Simulation summary

Crystal; Symmetry; Case; Functional; Remark; Result; measured
CdTe; -; +1% biaxial strain in the (001) plane; PBE+D3(BJ); -; harmonic average of the effective mass of holes over crystal directions 0.151 m₀; unstrained CdTe (zincblende, F-43m): hole mass 0.66 m_e (77 K)
magnesite (MgCO3); R-3c, No. 167; +1% biaxial strain in the (0001) plane, other dimensions held; PBE+D4; -; "harmonic average of the effective mass of holes over crystal directions 3.770 m₀; E_strained − E_unstrained 1.894 meV atom⁻¹; average in-plane stress (tensile positive) 3.008 GPa"; -
alpha-quartz SiO2; P3121, No. 152; +2% biaxial strain in the (0001) plane; GGA-PBEsol; doubtful; harmonic average of the effective mass of holes over crystal directions 3.434 m₀; -
InAlO3; R3m, No. 160; +2.4% biaxial strain in the (0001) plane; GGA-PBEsol; doubtful; harmonic average of the effective mass of holes over crystal directions 1.634 m₀; -
AlBP2; P-4m2; -; GGA-PBEsol; -; harmonic average of the effective mass of holes over crystal directions 0.314 m₀; -
InB3N4; P-43m; +1.5% biaxial strain in the (001) plane, other dimensions held; PBEsol+D3; -; harmonic average of the effective mass of holes over crystal directions 0.982 m₀; -
BeCdSSe; P3m1, No. 156; -1.5% biaxial strain in the (0001) plane; DFT-LDA; -; harmonic average of the effective mass of holes over crystal directions 0.295 m₀; -
CsYTe2; R-3m, No. 166; -; GGA-PBEsol; -; "harmonic average of the effective mass of holes over crystal directions 0.322 m₀; Hill-averaged shear modulus GH 17.29 GPa; Hill-averaged Young's modulus 43.43 GPa; elastic stiffness coefficient c11 51.32 GPa; elastic stiffness coefficient c12 14.67 GPa"; -
Al2GaN3; P-3m1, No. 164; -; DFT-LDA; doubtful; harmonic average of the effective mass of holes over crystal directions 1.358 m₀; -
half-Heusler TiCoSb; F-43m; +1.2% biaxial strain in the (001) plane; DFT-LDA; -; harmonic average of the effective mass of holes over crystal directions 0.777 m₀; unstrained TiCoSb (half-Heusler C1b, F-43m): hole mass 0.59 m_e (single crystal, light holes, ARPES)
RbN3; P4/mmm, No. 123; -; SCAN; -; harmonic average of the effective mass of holes over crystal directions 2.132 m₀; -
rock-salt PbSe; Fm-3m; +2.25% biaxial strain in the (001) plane; r2SCAN meta-GGA; -; "harmonic average of the effective mass of holes over crystal directions 0.147 m₀; E_strained − E_unstrained 11.42 meV atom⁻¹; average in-plane stress (tensile positive) 2.698 GPa"; unstrained PbSe (Fm-3m): hole mass 0.34 m_e (300 K)
NaN3; R-3m; at 5 GPa; DFT-LDA; -; harmonic average of the effective mass of holes over crystal directions 1.854 m₀; -
rutile SnO2; P42/mnm; -1% biaxial strain in the (001) plane; GGA-PBE; -; harmonic average of the effective mass of holes over crystal directions 1.468 m₀; -
antifluorite Na2Se; -; at 1 GPa; GGA-PBE; -; harmonic average of the effective mass of holes over crystal directions 0.764 m₀; -
half-Heusler TiNiGe; F-43m, No. 216; -; SCAN; -; harmonic average of the effective mass of holes over crystal directions 0.793 m₀; -
rock-salt CaSe; Fm-3m; at 2 GPa; MS2; -; harmonic average of the effective mass of holes over crystal directions 0.431 m₀; -
2H-CuGaO2; -; -; DFT-LDA; doubtful; harmonic average of the effective mass of holes over crystal directions 2.702 m₀; -
Ag2AlInTe4; I-4, No. 82; -; GGA-PBEsol; -; "harmonic average of the effective mass of holes over crystal directions 0.179 m₀; Hill-averaged shear modulus GH 15.86 GPa; Hill-averaged Young's modulus 42.78 GPa; frequency of the highest optical mode at Γ in the computed cell 296.3 cm-1; enthalpy of mixing ΔH_mix from the I-42d end members AgInTe2 and AgAlTe2 0.655 meV atom⁻¹; ν (Hill average) 0.348"; -
cubic BAs; F-43m; +1.2% biaxial strain in the (111) plane; WC; -; harmonic average of the effective mass of holes over crystal directions 0.231 m₀; -
Zn2STe; P-4m2, No. 115; +1.2% biaxial strain in the (001) plane; optB86b-vdW; -; harmonic average of the effective mass of holes over crystal directions 0.236 m₀; -
Al2S3; R-3c, No. 167; -; GGA-PBEsol; -; "harmonic average of the effective mass of holes over crystal directions 0.656 m₀; Hill-averaged shear modulus GH 56.18 GPa; Hill-averaged Young's modulus 142.6 GPa; elastic stiffness coefficient c11 183.3 GPa; elastic stiffness coefficient c12 70.39 GPa"; -
GaAl2P3; I-4m2, No. 119; +1.6% uniaxial strain along [001]; WC; -; harmonic average of the effective mass of holes over crystal directions 0.300 m₀; -
SrS; Fm-3m, No. 225; on the lattice of BaS; GGA-PBEsol; -; harmonic average of the effective mass of holes over crystal directions 0.561 m₀; -